Computed values

tetragonal ordered Ba$_{0.5}$Sr$_{0.5}$TiO$_3$ (P4mm), (110) plane strained biaxially by +2% | PET-OMAD-S (machine-learned potential) | volume per atom 12.6 Å³ per atom
cubic V$_4$FeS$_8$ (F$\bar{4}$3m) | SevenNet-0 (machine-learned potential) | B$_0$ 74 GPa
monoclinic MgTiO$_3$ (C2/m) | SevenNet-0 (machine-learned potential) | heat of formation -2.95 eV/atom; vs experiment: MgTiO3 (geikielite, R-3): formation enthalpy -375.8 kcal/mol
CaHfO2 (R3m) | MACE-MPA-0 (machine-learned potential) | heat of formation -2.62 eV/atom
rhombohedral LaGaSc$_2$O$_6$ (R3) | r2SCAN0 | calculated energy gap 7.23 eV
antifluorite K2ReCl6 (Fm-3m) | PBEsol (remark: doubtful) | electron band mass 1.41 m_e
PbMgSeTe (R3m) | PBEsol | calculated smallest valence-to-conduction band gap at the same k-point 1.744 eV
orthorhombic CaMgAsI (Pmm2), (001) plane strained biaxially by +3% | PBEsol | volume per atom 36.2 Å³ per atom
rhombohedral ordered AgCl$_{0.5}$I$_{0.5}$ (R$\bar{3}$m) | r²SCAN | electron band mass 0.23 m_e
tetragonal Hf$_2$N (P4$_2$/mnm), under 4 GPa | r²SCAN | volume per atom 15.0 Å³ per atom
orthorhombic ordered In$_{0.5}$Al$_{0.5}$As (Amm2) | r²SCAN (remark: doubtful) | B$_0$ 80 GPa
orthorhombic ordered Sn$_{0.5}$Si$_{0.5}$O$_2$ (Pmn2$_1$), (100) plane strained biaxially by +1.5% | LDA | volume per atom 10.0 Å³ per atom
Zr4AlN3 (P63/mmc) | MACE-MPA-0 (machine-learned potential) | VRH shear modulus G 95.76 GPa | isotropic Young's modulus in the Voigt–Reuss–Hill (VRH) scheme 242.8 GPa | elastic modulus C$_{11}$ 298.4 GPa | elastic modulus C$_{12}$ 106.2 GPa | elastic modulus C$_{13}$ 125.7 GPa | elastic modulus C$_{33}$ 258.6 GPa
ilmenite CdSnO3 (R-3) | HSE06@PBE | calculated energy gap 2.75 eV; vs experiment: band gap 3.07 eV (ilmenite)
triclinic NaMnO$_2$ (P$\bar{1}$), (001) plane strained biaxially by -2.4% | PBEsol | largest Na–ligand distance in the first coordination shell 2.380 Å | strain perpendicular to the (001) plane 1.340 %
cubic perovskite PbSnO$_3$ (Pm$\bar{3}$m) | GW (G₀W₀@PBE) | calculated energy gap 2.57 eV; vs experiment: PbSnO3 (Fd-3m): band gap 2.8 eV (powder, UV-vis diffuse reflectance)